Computed values

- In4BPAs4 (Imm2): GFN1-xTB (tight binding) volume per atom 24.2 A^3/atom
- L12 TaCo3 (Pm-3m): GGA-PBEsol volume per atom 11.6 A^3/atom [observed: volume = 12.36 Å³/atom (diffraction)]
- Sb₄AlNAs₄ (I4̄): r²SCAN volume per atom 24.9 A^3/atom
- B2NP (R3m): r²SCAN volume per atom 8.8 A^3/atom
- SrCu intermetallic (R3̄m), -2% uniaxial strain along [0001]: r²SCAN+SOC volume per atom 30.7 A^3/atom
- TiCu₃ intermetallic (Pmmn), -1.5% uniaxial strain along [100]: PET-OMAD-S (machine-learned potential) volume per atom 12.3 A^3/atom
- Lu2AsBi (R-3m), -1.2% biaxial strain in the (0001) plane: HISS volume per atom 25.9 A^3/atom
- lead cadmium telluride PbCd₅Te₆ (R3): SOGGA volume per atom 35.4 A^3/atom
- AlGaSeS (P3m1): r²SCAN+D3(BJ) volume per atom 23.2 A^3/atom
- Ca5B3O9F (Cm), -1.5% uniaxial strain along [010]: r²SCAN volume per atom 12.5 A^3/atom [observed: unstrained Ca5B3O9F (Cm): volume = 12.59 Å³/atom (diffraction)]
- LiNbO2 (P63/mmc), -2% biaxial strain in the (10-10) plane: PET-OMat-S+D3(BJ) (machine-learned potential) volume per atom 9.2 A^3/atom [observed: unstrained LiNbO2 (P63/mmc): volume = 9.66 Å³/atom (diffraction)]
- SrCP₂ (R3̄m): LDA volume per atom 28.8 A^3/atom
- L12 PtFe₃ (Pm3̄m), +1.2% biaxial strain in the (110) plane: GGA-PBEsol volume per atom 12.6 A^3/atom [observed: unstrained PtFe3 (Pm-3m): volume = 14.49 Å³/atom (diffraction)]
- Cr₅Ta intermetallic (P6/mmm): r²SCAN volume per atom 13.1 A^3/atom
- Sn₄AuPdMg₂Ba₄ (Imm2): HSE volume per atom 33.5 A^3/atom
- tin lead carbide Sn₂PbC (I4̄2d): r²SCAN volume per atom 24.9 A^3/atom
- Cd₂Si₂P₃As (C2): LDA volume per atom 21.2 A^3/atom
- In4AlP3Sb2 (Imm2), at 4 GPa: HSE volume per atom 26.4 A^3/atom
- SrMgAu₂Ga₂ intermetallic (P3̄m1): r²SCAN volume per atom 21.4 A^3/atom
- Ga₃AlIn₂P₄Sb₂ (Cm): r²SCAN volume per atom 24.9 A^3/atom
- Hg3Sb2AsP3 (P31m): rVV10 volume per atom 28.4 A^3/atom
- ordered PbSe₀.₈Te₀.₂ (R3̄m): r²SCAN volume per atom 30.5 A^3/atom
- HfSeTe (P3m1): LDA volume per atom 25.6 A^3/atom
- As₄Se₃SBr₄ (Cm): rVV10 volume per atom 26.9 A^3/atom